Simulation summary

Q: What does PET-OMAD-S (machine-learned potential) give for KTlPb2Br6 (R3)?
A: The bulk modulus K is 19 GPa.

Q: What does PET-MAD-S 1.6 (machine-learned potential) give for Ti3NbCu2 (P4/mmm)?
A: The bulk modulus K is 124 GPa.

Q: What does MACE-MPA-0 (machine-learned potential) give for Fe4IrCoGe2 (P-4m2)?
A: The bulk modulus K is 204 GPa.

Task: estimate the DFT (PBEsol) result for BaZrO3 (I4/mcm).
Answer: bulk modulus K 157 GPa

Task: estimate the PET-OMat-S (machine-learned potential) result for RuCo2PtRh2Al6 (Pmm2).
Answer: bulk modulus K 183 GPa

Task: estimate the DFT (PBEsol) result for Ga2TaNbO8 (Cmmm) (at 6 GPa).
Answer: bulk modulus K 238 GPa

Task: estimate the MACE-MPA-0 (machine-learned potential) result for W2Ru5Co (Amm2).
Answer: bulk modulus K 345 GPa

Q: What does DFT (PBEsol) give for Ca2ZnO3 (Immm)?
A: The bulk modulus K is 130 GPa.

Task: estimate the DFT (PBEsol) result for ordered Hg0.25Mg0.75S (R3m).
Answer: bulk modulus K 59 GPa

Task: estimate the EAM (force field) result for Ag4Cu3Al (I4/mmm).
Answer: bulk modulus K 118 GPa

Task: estimate the r2SCAN meta-GGA result for Bi2CF2 (P-3m1).
Answer: bulk modulus K 79 GPa

Task: estimate the MACE-MPA-0+D3(BJ) (machine-learned potential) result for ZnGe2O5 (P-1).
Answer: bulk modulus K 93 GPa

Q: What does PET-MAD-S 1.6+D3(BJ) (machine-learned potential) give for NaGaCr2O8 (C2/m)?
A: The bulk modulus K is 52 GPa.

Q: What does r2SCAN meta-GGA give for InSb?
A: The bulk modulus K is 43 GPa.
In the lab, it shows a bulk modulus of 46.9 GPa (298 K, from single-crystal elastic constants).

Q: What does r2SCAN meta-GGA give for NbPt2Ni (I4/mmm) (with the lattice vectors of HfPt2Ni)?
A: The bulk modulus K is 213 GPa.

Q: What does HSE06 hybrid DFT give for HfMn2As2 (I4/mmm) (with the lattice vectors of HfMn2P2)?
A: The bulk modulus K is 339 GPa.

Q: What does PET-OMAD-S (machine-learned potential) give for HfSi6CGe6 (Cm)?
A: The bulk modulus K is 77 GPa.

Q: What does DFT (PBEsol) give for Ga6P4SbAs (C222) (with the lattice vectors of In6P4SbAs)?
A: The bulk modulus K is 21 GPa.

Q: What does PET-OMAD-S (machine-learned potential) give for YCuS2 (C2/m) (with the lattice vectors of YCuSe2)?
A: The bulk modulus K is 36 GPa.

Task: estimate the MACE-MPA-0 (machine-learned potential) result for Y3PS2 (C2/c).
Answer: bulk modulus K 84 GPa

Task: estimate the r2SCAN meta-GGA result for YAlO3 (R-3c).
Answer: bulk modulus K 213 GPa
In experiments on YAlO3 (Pnma), the bulk modulus is 192 GPa (isothermal equation of state from diffraction to 8.8 GPa).

Task: estimate the HSE06 hybrid DFT result for LaPdAs (I41md).
Answer: bulk modulus K 100 GPa

Q: What does rVV10 give for C3HClTe3 (P21/c)?
A: The bulk modulus K is 16 GPa.

Q: What does r²SCAN+rVV10 give for bcc Rb?
A: The bulk modulus K is 3 GPa.
In the lab, it shows a bulk modulus of 3 GPa.